First-principles data

[GGA-PBE] NiIr (P4/mmm): unit-cell edge length a = 2.666 Å, c-axis length = 3.588 Å, density = 16.33 g/cm3, nearest-neighbor distance averaged over all atoms = 2.603 Å
[r²SCAN] Si₇Ge₃Sn₄ (R3m): unit-cell edge length a = 4.088 Å, c-axis length = 71.10 Å, density = 4.304 g/cm3, nearest-neighbor distance averaged over all atoms = 2.470 Å, smallest first-neighbour distance of silicon = 2.361 Å, longest Si–neighbour distance in the first coordination sphere = 2.591 Å
[r2SCAN+D3(BJ)] Mo4SSeTe6 (Pm), +1% uniaxial strain along [010]: unit-cell edge length a = 5.974 Å, cell length b = 3.491 Å, c-axis length = 13.71 Å, density = 7.318 g/cm3, nearest-neighbor distance averaged over all atoms = 2.626 Å, smallest first-neighbour distance of molybdenum = 2.429 Å
[GGA-PBE] Li₂Zn₂GaSb (Pm), (001)-plane biaxial strain: -3.6%: unit-cell edge length a = 7.443 Å, cell length b = 4.254 Å, c-axis length = 9.950 Å, density = 5.316 g/cm3, nearest-neighbor distance averaged over all atoms = 2.579 Å, smallest first-neighbour distance of zinc = 2.448 Å
[rev-vdW-DF2] Ge5S4Se6 (P-3m1), +2.4% biaxial strain in the (0001) plane: unit-cell edge length a = 3.628 Å, c-axis length = 29.04 Å, density = 4.842 g/cm3, nearest-neighbor distance averaged over all atoms = 2.547 Å, smallest first-neighbour distance of sulfur = 2.495 Å, longest S–neighbour distance in the first coordination sphere = 2.504 Å
[r²SCAN] LaCu₂ (P6/mmm): unit-cell edge length a = 4.305 Å, c-axis length = 3.851 Å, density = 7.147 g/cm3, nearest-neighbor distance averaged over all atoms = 2.705 Å; vs expt.: a = 4.345, c = 3.819 Å (diffraction)
[PBE+D3(BJ)] WVS₄ (P-6m2): unit-cell edge length a = 3.149 Å, c-axis length = 11.85 Å, density = 5.923 g/cm3, nearest-neighbor distance averaged over all atoms = 2.376 Å
[GGA-PBEsol] Al2PAs (P-4m2): unit-cell edge length a = 3.944 Å, c-axis length = 5.580 Å, density = 3.058 g/cm3, nearest-neighbor distance averaged over all atoms = 2.402 Å